First-principles data

tetragonal SnTe3 (P4/nmm) | MACE-MPA-0 (machine-learned potential) | formation energy per atom: -0.13 eV/atom
Y2PtAuGa4Al8 (I4/mmm) | SevenNet-l3i5 (machine-learned potential) | formation energy per atom: -0.54 eV/atom
cubic ordered K0.75Na0.25NbO3 (Im-3m) | SevenNet-0 (machine-learned potential) | formation energy per atom: -2.46 eV/atom
Hf3B2N (P-3m1) | HSE06 | formation energy per atom: -0.96 eV/atom
orthorhombic Cu5Pt3 (Cmmm) | LDA (remark: doubtful: it includes the strain energy of another functional's geometry) | formation energy per atom: -0.08 eV/atom
EuMnAlIn2 (P4/mmm) | r2SCAN (remark: doubtful) | formation energy per atom: -0.15 eV/atom
monoclinic PtMo2NbTe8 (P2/m) | LDA (remark: doubtful: it includes the strain energy of another functional's geometry) | formation energy per atom: -0.14 eV/atom
cubic In2Y6N (Fm-3m) | r2SCAN | formation energy per atom: -0.80 eV/atom
cubic Ru3LiC (Pm-3m) | MS-PBEl | formation energy per atom: 0.35 eV/atom
FeCo2Ga (Fm-3m) | BEEF-vdW | formation energy per atom: -0.23 eV/atom; vs observed: formation enthalpy -103.2 kJ/mol (powder, 298 K, high-temperature direct synthesis calorimetry)
cubic Cu5Lu (F-43m) | r²SCAN-L | formation energy per atom: -0.18 eV/atom; vs observed: formation enthalpy -113 kJ/mol (give or take 0.02, by direct synthesis calorimetry)
monoclinic Ga3AsSeS2 (Cm) | r²SCAN+rVV10 | formation energy per atom: -0.14 eV/atom
hexagonal VW3Te8 (P-6m2) | HSE06 (remark: doubtful: it includes the strain energy of another functional's geometry) | formation energy per atom: -0.20 eV/atom
NbVRh6 (P-6m2) | PBEsol | formation energy per atom: -0.46 eV/atom
CaMn2As2 (P4/nmm) | HSE06 (remark: not the ground state; doubtful: it includes the strain energy of another functional's geometry) | formation energy per atom: -0.60 eV/atom
C6H8N3O5Re (P-1) | r²SCAN+D3(BJ) | formation energy per atom: -0.62 eV/atom
URhSn5 (P4/mmm) | PBEsol | formation energy per atom: -0.19 eV/atom
orthorhombic Al2Ru2Co (Imm2) | PET-OMat-S (machine-learned potential) | formation energy per atom: -0.21 eV/atom
trigonal BiInKH (P3m1) | RPA@r²SCAN | formation energy per atom: -0.26 eV/atom
trigonal Sn2AuNi2 (P3m1) | PET-OMat-S (machine-learned potential) | formation energy per atom: -0.20 eV/atom
monoclinic Ga6ZrMg (Cm) | GAM (remark: doubtful: it includes the strain energy of another functional's geometry) | formation energy per atom: -0.41 eV/atom
rhombohedral AgAsSeS (R3m) | PBEsol | formation energy per atom: -0.09 eV/atom
triclinic VMnLi4As3O12 (P1) | PBEsol | formation energy per atom: -1.70 eV/atom
tetragonal ordered NiGe0.25Si0.75 (P4mm) | HSE06 | formation energy per atom: -0.40 eV/atom